First-principles data

Ba2AuO2F (R-3m) by HSE06 → E$_{form}$ -2.38 eV per atom
In$_{3}$Ga$_{2}$P$_{4}$As (I-4m2) by PET-OMat-S (machine-learned potential) → E$_{form}$ -0.27 eV per atom
Pt$_{7}$Ni$_{4}$ (P-1) by r²SCAN → DOS within ~0.4 eV of E$_{F}$ 1.036 states/eV per atom, spin polarization P close to the Fermi level -48.20 %, largest single-site spin moment (m$_{max}$) 0.983 μB
Fe3Pb4 (C2/m) by r²SCAN → ρ 10.91 g/cc, average nearest-neighbor distance ⟨d$_{NN}$⟩ 2.697 Å, unit-cell parameter a 13.11 Å, b lattice parameter 4.352 Å, cell length c 5.583 Å, β angle of the conventional unit cell 107.8 °
Fe$_{2}$Pt$_{5}$Ni$_{3}$ (C2/m) by GGA-PBEsol → E$_{form}$ -0.12 eV per atom
La2Sc3LuO9 (P3m1), on the lattice of La2Y3LuO9 by HSE06+BSE → refractive index at 589 nm including excitonic effects 2.142
C8H18N4O6 (P21/c), at 1 GPa by r²SCAN+D3(BJ) → unit-cell parameter a 7.570 Å, b lattice parameter 6.294 Å, cell length c 12.49 Å, ρ 1.609 g/cc, average nearest-neighbor distance ⟨d$_{NN}$⟩ 1.125 Å, minimum first-shell distance around H 1.017 Å; vs experiment: C8H18N4O6 (P21/c): a = 7.74, b = 6.44, c = 13.54 Å (150 K, neutron diffraction structure, on the paper's own axes)
In$_{3}$AsS$_{3}$ (Cm), -2.25% biaxial strain in the (010) plane, other dimensions held by GGA-PBEsol → energy relative to the unstrained structure 7.002 meV per atom, avg. in-plane stress (+ = tension) -1.589 GPa